With HSE06@PBE, we obtain for ordered Li0.5K0.5Br [P4/mmm] a calculated Eg^dir of 4.352 eV. With PBEsol+D3(BJ), we obtain for ordered Ga0.75Al0.25P0.75As0.25 [Cm] a calculated Eg^dir of 1.503 eV. Calculations on LuY2Ni3Sb3 [P3m1] (+1% [11-20] uniaxial strain) with DFT (r2SCAN) yield a calculated Eg^dir of 1.075 eV. With hybrid DFT (HSE06), we obtain for Al4TeSe2S [P3m1] (+2.25% shear strain between [1-100] and [11-20]) a calculated Eg^dir of 2.020 eV. Calculations on InGaAlSb3 [Imm2] with HSE06@PBE yield a calculated Eg^dir of 0.894 eV. With hybrid DFT (HSE06), we obtain for Sc3BiO6 [R3] (+1.5% [0001] uniaxial strain) a calculated Eg^dir of 4.261 eV. When CsH (Fm-3m) is measured, the band gap is 4.4 eV (at zero pressure). With PBE0, we obtain for B2 CsH (sheared by +2.25% between the [110] and [001] axes) a calculated Eg^dir of 4.258 eV. Experimentally, unstrained CdSe (hexagonal, P63mc) has a band gap of 1.75 eV (293 K). With hybrid DFT (HSE06), we obtain for wurtzite CdSe [P6_3mc] (biaxial ε∥ = +1.2%, (0001) plane) a calculated Eg^dir of 1.136 eV. With B3PW91, we obtain for Al3SbAs2 [P3m1] a calculated Eg^dir of 1.884 eV. With GW (G0W0 from PBEsol), we obtain for double perovskite Ba2ScNbO6 [Fm-3m] a calculated Eg^dir of 4.280 eV. As measured, unstrained PbS0.5Se0.5 (alloy, Fm-3m) has a band gap of 0.33 eV (300 K). Calculations on ordered PbS0.5Se0.5 [P4/mmm] (uniaxial strain ∥ [001]: +3%, transverse dimensions constant) with HSE06@PBE yield a calculated Eg^dir of 0.543 eV. Calculations on ordered PbSe0.2Te0.8 [I4/mmm] with hybrid DFT (HSE06) yield a calculated Eg^dir of 0.943 eV.